Simulation summary

Calculations on orthorhombic B6 C1 Na1 (space group #38) ((001) in-plane biaxial strain of +3%) with DFT (PBEsol) yield a mean electron mass of 0.35 m_e.
With PET-OMAD-S (machine-learned potential), we obtain for tetragonal B1 Mg2 N3 Zn1 (space group #139) a shear modulus (Hill average) of 54.47 GPa, a Young's modulus (Hill average) of 142.4 GPa, an elastic constant C11 of 188.4 GPa, an elastic constant C12 of 112.4 GPa, an elastic constant C13 of 64.20 GPa and an elastic constant C33 of 249.9 GPa.
With MS0, we obtain for orthorhombic CuAg5 intermetallic (space group #65) (remark: doubtful: the k-mesh, or the interpolation on it, may be too coarse) a density of states within about 0.2 eV of the Fermi level of 0.285 states/eV per atom.
With M11, we obtain for rhombohedral hafnium titanium tin sulfide (HfTiSnS6) (space group #148) (ordered, space group R-3, 100% unlike pairs) a calculated band gap of 6.44 eV.
With HSE06 hybrid DFT, we obtain for orthorhombic beryllium zinc lead arsenide (BeZnPb2As4) (space group #42) a density of states within about 0.4 eV of the Fermi level of 0.056 states/eV per atom.
With BLYP+SOC, we obtain for rhombohedral F6 Ni1 Sb1 (space group #148) (at 1.5 GPa) a density of states within about 0.2 eV of the Fermi level of 0.284 states/eV per atom, a largest spin moment on one atom of 1.475 μB and a largest orbital moment on one atom, in size of 0.127 μB.
With DFT-LDA, we obtain for trigonal Bi1 Cl1 S1 (space group #156) a calculated band gap of 1.46 eV. In the lab, Bi1 Cl1 S1 (Pnma) shows a band gap of 1.89 eV (experimental value quoted from Springer Materials).
Calculations on SrEuAg2Cu2Ge4 (space group C222) with DFT (PBEsol) yield a lattice constant a of 6.046 Å, a lattice constant b of 10.46 Å, a lattice constant c of 6.019 Å, a density of 7.620 g/cm³ and a mean distance to the nearest neighbour of 2.654 Å.